Calculated properties

- O3 Si1 Zn1 (#167): MACE-MPA-0 (machine-learned potential) cell volume per atom 8.7 A^3/atom [measured: O3 Si1 Zn1 (C2/c): volume 11.05 Å³/atom (diffraction)]